Simulation summary

GGA-PBEsol predicts that HfGeTi2O8 (space group No. 3) (constrained to the HfZrTi2O8 lattice) has a lowest optical phonon at the zone centre (negative if imaginary) of 73.53 cm⁻¹, a mean electronic relative permittivity of 5.434 and a long-wavelength refractive index (mean over directions) of 2.331.

GGA-PBE gives KLaZr2O6 (space group P4/mmm) a lowest optical phonon at the zone centre (negative if imaginary) of -86.31 cm⁻¹.

MACE-MPA-0 (machine-learned potential) gives CoPd2Mn (space group No. 8) a lowest optical phonon at the zone centre (negative if imaginary) of 90.31 cm⁻¹.

GGA-PBE gives wurtzite ZnTe ((0001) in-plane biaxial strain of +0.5%) a lowest optical phonon at the zone centre (negative if imaginary) of 41.35 cm⁻¹.

PET-MAD-S 1.6 (machine-learned potential) predicts that Y2HfNb (space group No. 25) has a lowest optical phonon at the zone centre (negative if imaginary) of 56.64 cm⁻¹.

rev-vdW-DF2 predicts that WOSe (space group No. 187) (uniaxial strain ε = -4.5% along [0001]) has a lowest optical phonon at the zone centre (negative if imaginary) of 25.19 cm⁻¹.

GGA-PBEsol gives vacancy-ordered double perovskite Cs2PtCl6 (space group Fm-3m) (+1% uniaxial strain along [111], other dimensions held) a lowest optical phonon at the zone centre (negative if imaginary) of 47.43 cm⁻¹, a mean electronic relative permittivity of 3.212 and a long-wavelength refractive index (mean over directions) of 1.792. Experiment gives Cs2PtCl6 (Fm-3m) a refractive index of 1.757 (on a powder).

PET-OMat-S (machine-learned potential) gives Sc4Al3N7 (space group No. 8) a lowest optical phonon at the zone centre (negative if imaginary) of 85.96 cm⁻¹.

PET-OMAD-S (machine-learned potential) gives PdCuAl2 (space group No. 164) (constrained to the AuCuAl2 lattice) a lowest optical phonon at the zone centre (negative if imaginary) of 125.8 cm⁻¹.

PET-MAD-S 1.6 (machine-learned potential) predicts that ZrCuAl4 (space group Cmme) has a lowest optical phonon at the zone centre (negative if imaginary) of 43.36 cm⁻¹.

GGA-PBEsol gives In2AsP (space group No. 115) ((001) in-plane biaxial strain of +1.2%) a lowest optical phonon at the zone centre (negative if imaginary) of 57.07 cm⁻¹.

GFN1-xTB (tight binding) predicts that AuCu5Cl6 (space group R3) has a lowest optical phonon at the zone centre (negative if imaginary) of 32.27 cm⁻¹.

GGA-PBE predicts that rutile GeO2 (space group P42/mnm) (+2.25% biaxial strain in the (110) plane) has a lowest optical phonon at the zone centre (negative if imaginary) of 163.1 cm⁻¹.

DFT-LDA predicts that Bi7As3 (space group No. 8) has a lowest optical phonon at the zone centre (negative if imaginary) of 29.82 cm⁻¹.

GGA-PBEsol gives Sr2AsF (space group No. 123) ((001) in-plane biaxial strain of -3%) a lowest optical phonon at the zone centre (negative if imaginary) of -26.05 cm⁻¹.

SevenNet-l3i5 (machine-learned potential) predicts that Pb3Ti2O7 (space group No. 139) has a lowest optical phonon at the zone centre (negative if imaginary) of -143.4 cm⁻¹.

r²SCAN gives tetragonal BaTiO3 ((100) in-plane biaxial strain of +0.5%) a lowest optical phonon at the zone centre (negative if imaginary) of -155.7 cm⁻¹, a mean electronic relative permittivity of 5.417 and a long-wavelength refractive index (mean over directions) of 2.327. In the lab, unstrained BaTiO3 (P4mm) shows an electronic permittivity of 5.8 (square of refractive index) and a refractive index of 2.4 (average).

PET-MAD-S 1.6 (machine-learned potential) predicts that W2MoHfSi5 (space group No. 8) has a lowest optical phonon at the zone centre (negative if imaginary) of 99.95 cm⁻¹.

MACE-MPA-0 (machine-learned potential) predicts that Al2PN (space group No. 115) has a lowest optical phonon at the zone centre (negative if imaginary) of 204.1 cm⁻¹.

MACE-MPA-0+D3(BJ) (machine-learned potential) predicts that Ga8Te2Se5S (space group No. 6) has a lowest optical phonon at the zone centre (negative if imaginary) of 20.98 cm⁻¹.

r²SCAN gives an atomically thin sheet of SnCuO2 a lowest optical phonon at the zone centre (negative if imaginary) of 159.0 cm⁻¹.

GFN1-xTB (tight binding) predicts that Ge5Si (space group P3m1) (+2% biaxial strain in the (0001) plane) has a lowest optical phonon at the zone centre (negative if imaginary) of 49.85 cm⁻¹.

SevenNet-l3i5 (machine-learned potential) gives AuCuPtSn (space group No. 216) a lowest optical phonon at the zone centre (negative if imaginary) of 64.61 cm⁻¹.

PET-OMat-S (machine-learned potential) predicts that Ta5MoC6 (space group No. 12) has a lowest optical phonon at the zone centre (negative if imaginary) of -97.20 cm⁻¹.